Simulation summary

calcite-type InBO3, (0001)-plane biaxial strain: -1.5%; HSE06@PBE; calculated bandgap energy: 4.76 eV; vs experiment: unstrained InBO3 (R-3c): band gap = 5.4 eV (powder)
Cs3BrI2 in P4/mmm, tetragonal, (001)-plane biaxial strain: +1%; MACE-MPA-0 (machine-learned potential); strain energy: 0.698 meV atom⁻¹; ⟨σ∥⟩ (tension positive): 0.231 GPa
ZnSe2O5 in C2/c, monoclinic; PBEsol; calculated bandgap energy: 3.00 eV
hafnium tantalum niobium carbide (HfTa2NbC4) in I4/mmm, tetragonal, (110) plane strained biaxially by +2.25%, remaining dimensions unchanged; PET-MAD-S 1.6 (machine-learned potential); strain energy: 20.88 meV atom⁻¹; ⟨σ∥⟩ (tension positive): 12.38 GPa